2H-AlN by r²SCAN -> lattice constant a 3.107 Å, lattice constant c 4.979 Å, density 3.271 g/cm³, mean distance to the nearest neighbour 1.888 Å, shortest distance from N to its first shell of neighbours 1.888 Å, longest distance from N to its first shell of neighbours 1.900 Å; vs experimental value: a = 3.111, c = 4.978 Å (wurtzite, 298 K), density 3.25 g/cm³ (ceramic)
Sr2Zn2GeSn in P-6m2, no. 187 by HSE -> computed band gap 0.00 eV
Zr4TiCu in P4/mmm, no. 123 by rMS-RPBEl (remark: doubtful: it includes the strain energy of another functional's geometry) -> energy of formation -0.03 eV/atom
Zr2MoRu in Fm-3m, no. 225 by PET-OMAD-S (machine-learned potential) -> lowest optical phonon at the zone centre (negative if imaginary) 156.8 cm⁻¹
Ta2CrMn2Co in C2/m, no. 12 by RPA@PBEsol (remark: doubtful: it includes the strain energy of another functional's geometry) -> energy of formation -0.17 eV/atom
marcasite IrN2 by HSE -> computed band gap 0.00 eV
Rb2TeO3 in P321, no. 150, +1.5% biaxial strain parallel to (0001), zero out-of-plane strain by GGA-PBEsol -> computed smallest direct gap 3.689 eV
CdZn3Se2STe in Cm, no. 8 by DFT-LDA -> volume 23.7 Å³/atom
Ce2O2Te in P-3m1, no. 164 by PBEsol+SOC -> net moment 0.38 μB/atom
ClF in P21/c, no. 14 by HSE06+D3 -> computed band gap 4.39 eV
GaP in P42/mnm, no. 136 by PET-OMAD-S (machine-learned potential) -> mean lattice thermal conductivity at 300 K 41.40 W/(m K), lattice thermal conductivity across the c axis at 300 K 37.10 W/(m K), lattice thermal conductivity along the c axis at 300 K 50.01 W/(m K), mean lattice thermal conductivity at 300 K with a single isotope of each element 42.95 W/(m K); vs experimental value: GaP (F-43m): thermal conductivity 77 W/(m K) (300 K, handbook value), thermal conductivity 110 W/(m K) (298 K, undoped), thermal conductivity 110 W/(m K) (300 K)
AuCoSe2 in P63/mmc, no. 194, fixed AuCoS2 cell by PBEsol+DMFT -> largest lasting moment of a d shell in the paramagnet 0.058 μB, largest instantaneous moment of a d shell 1.253 μB, mass enhancement of the quasiparticles 1.133